DFT-HSE06 predicts that yttrium(III) oxide (space group P-3m1, No. 164) (at the lattice parameters of La2O3) has a calculated lowest direct bandgap of 4.742 eV. Experiment gives unstrained Y2O3 (cubic, Ia-3) a band gap of 5.6 eV.
BLYP predicts that cubic BZO (space group Pm-3m, No. 221) (initial space group R3m) has a calculated lowest direct bandgap of 3.435 eV. Measurements on it find a smallest direct gap of 5.3 eV (cubic perovskite, Γ-Γ).
HSEsol predicts that GeC3O8 (space group C2) has a calculated lowest direct bandgap of 6.442 eV.
DFT-r2SCAN gives MgZnO2 (space group Cm) a calculated lowest direct bandgap of 2.393 eV. Experimentally, MgZnO2 (alloy, P63mc) has a band gap of 4.5 eV (film).
DFT-PBE predicts that pre-perovskite lead titanium oxide (space group I4/m, No. 87) ((001) plane strained biaxially by +1.5%, remaining dimensions unchanged) has a calculated lowest direct bandgap of 2.408 eV.
GW (G₀W₀@PBE) gives zinc-blende gallium(III) arsenide (space group F-43m, No. 216) (under 3 GPa pressure) a calculated lowest direct bandgap of 1.350 eV. As measured, GaAs (cubic, F-43m) at ambient pressure has a band gap of 1.4 eV (298 K).
HSE06@PBE gives KInPI (space group R3m, No. 160) a calculated lowest direct bandgap of 1.869 eV.
HSE06@PBE predicts that GaAlO3 (space group R32, No. 155) (uniaxial strain ∥ [0001]: +3.6%, transverse dimensions constant) has a calculated lowest direct bandgap of 5.110 eV. As measured, GaAlO3 (alloy, R-3c) has a band gap of 6.45 eV (film, XPS energy-loss onset).
DFT-PBE gives CuGaPCl (space group I2_12_12_1, No. 24) (biaxial ε∥ = -0.5%, (001) plane) a calculated lowest direct bandgap of 0.969 eV.
PBE0 predicts that TiGeO4 (space group F-43m) (on the lattice of SiGeO4) has a calculated lowest direct bandgap of 7.886 eV.
GW (G₀W₀@PBE) gives zinc-blende aluminium arsenide (shear strain of +3% between the [001] and [110] directions) a calculated lowest direct bandgap of 2.327 eV. As measured, unstrained AlAs (F-43m) has a smallest direct gap of 3.1 eV.
GW (G₀W₀@PBE) gives antifluorite dilithium telluride (-4.5% strain applied along the [001] axis) a calculated lowest direct bandgap of 4.647 eV.
DFT (LDA) gives SnMgO2 (space group P4mm, No. 99) a calculated lowest direct bandgap of 1.804 eV.
revTPSS predicts that HfMoO5 (space group I4mm) has a calculated lowest direct bandgap of 1.043 eV.
DFT-PBEsol predicts that PtSn2Nb2S10 (space group Cm) (+1.5% shear strain between [001] and [010]) (remark: doubtful: the cells may differ in a second way, such as a distortion that only some of them made, so their differences needn't come from the stated change) has a calculated lowest direct bandgap of 0.260 eV.
HSE06@PBE gives ZnCdGeSiO6 (space group R3, No. 146) (uniaxial strain ∥ [0001]: +3%, transverse dimensions constant) a calculated lowest direct bandgap of 4.189 eV.
HSEsol predicts that SrPbZr2O6 (space group Amm2) has a calculated lowest direct bandgap of 4.543 eV.
DFT (LDA) predicts that TiSnS4 (space group P-3m1) (-1.2% biaxial strain in the (0001) plane) (remark: doubtful: the gap is so narrow that the bands may be crossed or inverted) has a calculated lowest direct bandgap of 0.453 eV.
DFT (LDA) gives a two-dimensional structure of In2SeS a calculated lowest direct bandgap of 1.752 eV.
DFT-PBE predicts that calcium carbodiimide (space group R-3m, No. 166) (uniaxial strain ∥ [11-20]: +2.4%, transverse dimensions constant) has a calculated lowest direct bandgap of 4.308 eV.
HSE06@PBE gives wurtzite BP (space group P63mc) (at 5 GPa) a calculated lowest direct bandgap of 3.611 eV. In the lab, BP (F-43m) shows a smallest direct gap of 4.25 eV (film, photo- and electroreflectance).
PW91 predicts that cubic perovskite potassium trifluorozincate (-0.8% strain applied along the [001] axis) has a calculated lowest direct bandgap of 5.240 eV.
DFT-r2SCAN predicts that chalcopyrite AgAlSe2 (space group I-42d) (at 6 GPa) has a calculated lowest direct bandgap of 1.932 eV. Experimentally, AgAlSe2 (chalcopyrite, I-42d) at ambient pressure has a band gap of 2.55 eV.
PBE0 predicts that Zr3TiO8 (space group P-43m, No. 215) has a calculated lowest direct bandgap of 5.930 eV.
DFT-PBE gives alpha-quartz silicon dioxide (+2% strain applied along the [0001] axis) a calculated lowest direct bandgap of 6.087 eV. In experiments on unstrained SiO2 (P42/mnm), the optical gap is 8.75 eV (single crystal, 290 K, optical absorption threshold).
DFT-HSE06 gives 2H-gallium(III) antimonide a calculated lowest direct bandgap of 0.273 eV. In the lab, GaSb (P63mc) shows a band gap of 0.84 eV (nanostructure, monochromated valence EELS onset).
HSE06@PBE predicts that silver hydrogen fluoride (space group R-3m, No. 166) has a calculated lowest direct bandgap of 3.538 eV.
DFT-HSE06 predicts that Al4Sb3As (space group Amm2) (+1.6% biaxial strain in the (001) plane, other dimensions held) has a calculated lowest direct bandgap of 0.865 eV.
DFT (LDA) predicts that HfSnO4 (space group Pmma) has a calculated lowest direct bandgap of 3.008 eV.
DFT-HSE06 gives iron thiophosphate (space group C2/m, No. 12) (remark: not the ground state; doubtful: the step to a band edge, which was taken from another method's bands, may not hold here) a calculated lowest direct bandgap of 2.712 eV.
DFT-PBEsol predicts that WMoO6 (space group Pm) (-1.5% biaxial strain in the (001) plane) has a calculated lowest direct bandgap of 2.074 eV.
PBE0 gives CdBeSeTe (space group Pmm2, No. 25) a calculated lowest direct bandgap of 2.428 eV.